First-principles data

Zr4S7Se (Pm, monoclinic); HSEsol; calculated band gap 1.35 eV
CoNiGeSi (Pmc21), -3% uniaxial strain along [001], other dimensions held; DFT-PBEsol; calculated band gap 0.00 eV
SnSiO4 (P21/c, monoclinic), (001) in-plane biaxial strain of +2.4%, no out-of-plane cell relaxation; HSE06@PBE; calculated band gap 3.56 eV
MgAg6Cl8 (Fm-3m, cubic), (110)-plane biaxial strain: +1.6%; PBEsol+D3; calculated band gap 1.13 eV
TiO2-II (Pbcn); GW (G₀W₀@PBE); calculated band gap 4.07 eV; vs observed: TiO2 (Pbcn): band gap = 3.18 eV (powder, nanostructure, valence-loss EELS and UV-VIS diffuse reflectance)
YAl5N6 (P-3m1, trigonal); DFT (LDA); calculated band gap 0.17 eV
TaRuRhCo (Pmmm, orthorhombic), +1.5% axial strain in the [010] direction; DFT (r2SCAN); calculated band gap 0.00 eV
CdHg5Sb4 (P-42m); hybrid DFT (HSE06); calculated band gap 0.00 eV
AlInO3 (R3c, rhombohedral), (0001)-plane biaxial strain: +1.6%; HSE06@PBE; calculated band gap 3.85 eV
RbKCl2 (P4/mmm, tetragonal); GW (G₀W₀@PBE); calculated band gap 7.37 eV
stannite-type Cu2MnSnSe4, applied [001]–[100] shear of +5.4%; DFT (r2SCAN); calculated band gap 0.00 eV; vs observed: unstrained Cu2MnSnSe4 (kesterite, I-4): band gap = 0.88 eV (direct)
ZrGeO4 (Pmn21, orthorhombic); GW (G₀W₀@PBE); calculated band gap 3.37 eV